formula  space group  system  method  remark  result  experiment
monoclinic MnGa15As15Se  Cm  -  HSE  -  calculated energy gap 1.1 eV  -
ZrTiN2  P63/mmc  -  r²SCAN  -  mass per unit volume 6.38 g/cm^3; atomisation energy per atom 6.83 eV/atom; density of states at the Fermi level 0.082 per eV per atom  -
orthorhombic V3Si2O8  Cmce  -  HSE  -  ΔE_f -2.8 eV/atom  -
tetragonal Zr2Co5AlB2  P4/mbm  -  r²SCAN  -  ΔE for the lowest-energy site swap of two unlike atoms 1.12 eV  -
Ni4Pd2In2N  I4/mmm  -  r²SCAN  -  shear modulus μ 54 GPa; modulus of elasticity 147 GPa  -
orthorhombic NaCdInI4  Pnma  -  HSE  -  calculated energy gap 2.5 eV  -
monoclinic Pt2InGa  P21/m  -  r²SCAN  -  volume 18 Å³ per atom  -
cubic KIr4Sb12  Im-3  -  r2SCAN+rVV10  -  volume 24 Å³ per atom  -
monoclinic CuMg(OH)4  C2/c  -  r2SCAN+U+rVV10  -  mass per unit volume 3.02 g/cm^3; E_hull (compound itself excluded from the hull) 34 meV atom⁻¹  -
orthorhombic K2ZrO2(O2)  Cmcm  -  r²SCAN  -  calculated energy gap 3.4 eV  -
Ho3Cu3AlSi2  P-62m  -  r²SCAN  -  ΔE_f -0.6 eV/atom  -
CsSrMnCrN4  P21/m  -  r²SCAN  -  K_0 51 GPa  -
monoclinic Ta2Co2GeSi  P21/m  -  TASK  -  calculated energy gap 0.0 eV  -
Sr2Mg3Se5  C2/m  (101) surface  r2SCAN+rVV10  -  VBM depth below vacuum 5.1 eV  -
tetragonal Hg5Ga2Se8 (1 1 2)  I-4m2  -  r²SCAN  perhaps lowered by a distortion  specific surface energy 0.2 J m⁻²  -
monoclinic La2Mo3O12  C2/c  -  r²SCAN  -  shear modulus μ 29 GPa; modulus of elasticity 75 GPa  -
hexagonal HfCo2 (11-22)  P63/mmc  -  r²SCAN  -  WF 4.2 eV  -
HfGe2O6  C2/c  -  HSE  -  calculated energy gap 5.9 eV  -
monoclinic TiF6  C2/m  -  r2SCAN+rVV10  -  mass per unit volume 3.10 g/cm^3; atomisation energy per atom 3.84 eV/atom  -
triclinic Mg11HfBeSi11As24 (1 0 0)  P1  -  r²SCAN  may be polar  specific surface energy 0.9 J m⁻²  -
cubic Li3VO4 (1 1 0)  P-43m  -  r2SCAN+rVV10  -  specific surface energy 1.1 J m⁻²  -
monoclinic Zr4O11H6  C2  -  r²SCAN  -  mass per unit volume 4.37 g/cm^3; E_hull (compound itself excluded from the hull) 33 meV atom⁻¹; atomisation energy per atom 5.79 eV/atom  -
monoclinic KNa3Ga4Te8  Cc  -  r2SCAN+rVV10  -  magnetic moment per atom 0.0 μ_B/atom  -
SiTe  Cmc21  -  HSE  -  calculated energy gap 1.0 eV  SiTe (amorphous): optical gap = 1.24 eV (mobility edge to mobility edge transition, pump-probe reflectivity)
trigonal BaZn2B3As2N3  P321  -  r²SCAN  -  mass per unit volume 4.42 g/cm^3; E_hull (compound itself excluded from the hull) 105 meV atom⁻¹; atomisation energy per atom 5.00 eV/atom  -
tetragonal NaCaSb  P4/nmm  -  HSE  -  calculated smallest valence-to-conduction band separation at the same k-point 1.96 eV  -
triclinic Cu2CdSiS4  P-1  -  r2SCAN+rVV10  -  mass per unit volume 4.14 g/cm^3; E_hull (compound itself excluded from the hull) 96 meV atom⁻¹; atomisation energy per atom 3.88 eV/atom  Cu2CdSiS4 (low-temperature, orthorhombic, Pmn21): density = 4.2621 g/cm³ (X-ray density)
monoclinic Rb2Ta2WTeO12 (1 1 2)  C2/m  -  r²SCAN  -  specific surface energy 1.1 J m⁻²  -
rhombohedral BiTe  R-3m  -  r²SCAN  -  volume 36 Å³ per atom  BiTe (P-3m1): volume = 33.89 Å³/atom (diffraction)
tetragonal Rh2HfSn (1 1 1)  I4/mmm  -  r²SCAN  -  WF 4.2 eV  -
triclinic ErMo15C8  P1  -  r²SCAN  -  volume 13 Å³ per atom  -
tetragonal Ga32As8P23N  I-42m  -  r2SCANh  -  ΔE_f -0.5 eV/atom  -